Crystal	Symmetry	Case	Theory	Remark	Result	observed
InB5AsSb5	Cm, no. 8	-	PET-OMAD-S (machine-learned potential)	without LO-TO splitting	highest-frequency Γ mode without LO–TO splitting 614 cm-1	-
CSi9	I-4m2, no. 119	-	LDA	doubtful: it includes the strain energy of another functional's geometry	heat of formation 0.17 eV per atom	-
AuAg2Bi	P-6m2, no. 187	-	MACE-MPA-0 (machine-learned potential)	-	bulk modulus B0 64 GPa	-
rhombohedral NaAsF6	R-3	-	MACE-MPA-0 (machine-learned potential)	-	volume 14.1 Å^3/atom	-
CdZnSSe	P3m1	-	HSE06@PBE	-	calculated minimum direct energy gap 2.288 eV	Cd0.5Zn0.5S0.5Se0.5 (wurtzite, P63mc): band gap 2.43 eV (film, 300 K, optical transmission)
BaSr2Ti3O9	Cmmm, no. 65	-	MACE-MPA-0 (machine-learned potential)	without LO-TO splitting	highest-frequency Γ mode without LO–TO splitting 763 cm-1	-
MgZn7S8	P3m1, no. 156	(0001) plane strained biaxially by +2%	MACE-MPA-0 (machine-learned potential)	-	strain-induced change in total energy 6.712 meV/atom; average in-plane stress (tensile positive) 2.528 GPa	-
BiSb5Te9	-	free-standing 2D crystal, +2% uniaxial strain along the shortest lattice vector	HSE06@PBE	-	calculated minimum direct energy gap 1.209 eV	-